1. Ca₂CdAs₂ (Cm, #8): r2SCAN meta-GGA incompressibility 50 GPa
2. CaMg₂F₆ (C2/m, #12): r2SCAN meta-GGA incompressibility 72 GPa
3. Zr6Ru7Ga16 (Fm-3m): r2SCAN meta-GGA incompressibility 150 GPa
4. Zr₆PdZn (I4/mmm, #139): r2SCAN meta-GGA incompressibility 108 GPa
5. BiAlO2 (P63/mmc): r2SCAN meta-GGA incompressibility 152 GPa
6. LaRh₆AlGe₃ (P6̄m2, #187): r2SCAN meta-GGA incompressibility 185 GPa
7. Sr2NiUO6 (P21/c): r²SCAN+U+rVV10 incompressibility 135 GPa
8. TiRe₃ (Immm, #71): r2SCAN meta-GGA incompressibility 315 GPa
9. Sc₂O₃ (R3̄, #148): r2SCAN meta-GGA incompressibility 181 GPa [expt.: Sc2O3 (Ia-3): bulk modulus = 188 GPa (isothermal)]
10. Na₃Ba₉Rh₂ (P3̄m1, #164): r2SCAN meta-GGA incompressibility 11 GPa
11. Hf₃Ni₂Si₃ (Cmcm, #63): DFT-LDA incompressibility 191 GPa
12. Heusler Ru₂CrGe: r2SCAN meta-GGA incompressibility 252 GPa